First-principles data

r²SCAN gives orthorhombic BaCaO4 (Cmmm, No. 65) a volume of 14.6 Å³/atom.

HSE06 predicts that orthorhombic SnPb2STeSe (Imm2) has a lattice constant a of 7.574 Å, a lattice constant b of 13.25 Å, a lattice constant c of 4.343 Å, a density of 7.177 g/cm³, a mean distance to the nearest neighbour of 2.963 Å and a β of the conventional cell of 125.0 °.

optB88-vdW+U gives SnCrO$_{2}$ (P6$_{3}$/mmc) (+1.5% biaxial strain in the (11-20) plane) a magnetic moment of 0.75 μB/atom.

PET-MAD-S 1.6+D3(BJ) (machine-learned potential) gives Cs$_{3}$AsS$_{3}$ (R3m) (remark: without LO-TO splitting) a highest zone-center phonon of 349 cm-1.

PBEsol predicts that CuNb$_{2}$Ti$_{3}$ (P4/mmm) has a bulk modulus of 140 GPa.

r2SCAN+D4 gives La$_{4}$TeSe$_{3}$At$_{4}$ (Cm) a formation energy of -2.01 eV/atom.

HSEsol gives Hf2AlSi2 (Immm) a density of states within about 0.2 eV of the Fermi level of 0.340 states/eV per atom.

PBEsol gives Cd$_{3}$HgS$_{3}$Se (R3m) (on the lattice of HgZn3S3Se) (remark: without LO-TO splitting) a highest zone-center phonon of 372 cm-1.

MACE-MPA-0 (machine-learned potential) gives PtGe (P4/nmm) a formation energy of -0.37 eV/atom. As measured, PtGe (Pnma) has a formation enthalpy of -90.79 kJ/mol, or -0.4705 eV/atom (direct synthesis calorimetry).

PBEsol gives AgCdCaBa (Amm2) a volume of 32.1 Å³/atom.

LDA gives InNi$_{6}$V (P4/mmm) a density of states within about 0.2 eV of the Fermi level of 0.303 states/eV per atom.

r²SCAN gives PtAg$_{7}$ (Fm-3m) a density of states within about 0.2 eV of the Fermi level of 0.224 states/eV per atom.

optB88-vdW gives Pd$_{5}$SbGe (P4/mmm) a density of states within about 0.2 eV of the Fermi level of 0.394 states/eV per atom.

MACE-MPA-0 (machine-learned potential) gives Ir$_{2}$NiTa (I-4m2) a lowest optical phonon at the zone centre (negative if imaginary) of 102.8 cm⁻¹.

HSEsol predicts that Ba3SrMg4 (Im-3m) has a volume of 39.5 Å³/atom.

SOGGA gives Ba$_{2}$CN$_{2}$BrI (Cm) (at 6 GPa) a volume of 23.5 Å³/atom.